Calculated properties

HSE06 hybrid DFT predicts that Al40O95Sc24Te in P1 has a calculated Eg of 3.69 eV.

r2SCAN+rVV10 gives Te3Zr in P21/m a B0 of 34 GPa.

r2SCAN meta-GGA gives BMgO3Rb in P213 a crystallographic density Dx of 3.36 g cm⁻³, an energy above the lowest-energy combination of other phases of -1 meV per atom and a cohesive energy (E_coh) of 5.48 eV atom⁻¹.

HSE06 hybrid DFT gives LaMnO6Sb in P312 a calculated direct gap Eg^dir of 4.41 eV.

r2SCAN meta-GGA predicts that Hf2MnSi2 in C2/m has a crystallographic density Dx of 9.64 g cm⁻³, an energy above the lowest-energy combination of other phases of 42 meV per atom, a cohesive energy (E_coh) of 5.79 eV atom⁻¹ and a D(EF) of 0.53 per eV per atom.

r2SCAN meta-GGA gives a (111) slab of pyrite-type IrO2 (slab: large) a r²SCAN ΔE_ads(O) of 1.79 eV.

r2SCAN meta-GGA predicts that Co4O13Sr6 in Cmmm has a maximum magnetic moment on an individual atom of 2.86 Bohr magnetons, a spontaneous magnetization of 0.00 T and an energy of the lowest non-ferromagnetic order relative to the ferromagnetic state of -37 meV per magnetic atom.

r2SCAN meta-GGA predicts that a (110) slab of Hf2InMo in Fm-3m (slab: large) has a r²SCAN ΔE_ads(H) of -1.24 eV, a r²SCAN ΔE_ads(N) of -2.72 eV and a r2SCAN adsorption energy of H relative to that of N of 1.48 eV.

r2SCAN meta-GGA predicts that a (110) slab of Fe4Ni5Zn in Pmmm has a work function Φ of 4.85 eV.

r2SCAN+rVV10 gives CrInO3 in R3c (remark: the magnetic order is undecided) a maximum magnetic moment on an individual atom of 2.43 Bohr magnetons, a spontaneous magnetization of 0.64 T and an energy of the lowest non-ferromagnetic order relative to the ferromagnetic state of -1 meV per magnetic atom. Experimentally, CrInO3 (Pnma) has an ordered moment of 2.5 μB (for Cr, 1.5 K, neutron powder diffraction).

r2SCAN meta-GGA predicts that As32Be15Si16Ti in I-4 has a shear elastic modulus of 59 GPa and a Young modulus of 143 GPa.

an optimally tuned hybrid gives CMgN2 in R-3m a calculated Eg of 6.55 eV.